Measurements on unstrained CaSnO3 (R-3) find a volume of 13.29 Å³/atom (diffraction). Calculations on CaSnO3 in R-3 (-0.5% uniaxial strain along [0001]) with PET-OMAD-S (machine-learned potential) yield a volume of 13.3 Å³ per atom.
Calculations on InGaAlAs3 in Pmm2 (-0.75% uniaxial strain along [001]) with PET-MAD-S 1.6+D3(BJ) (machine-learned potential) yield a volume of 24.2 Å³ per atom.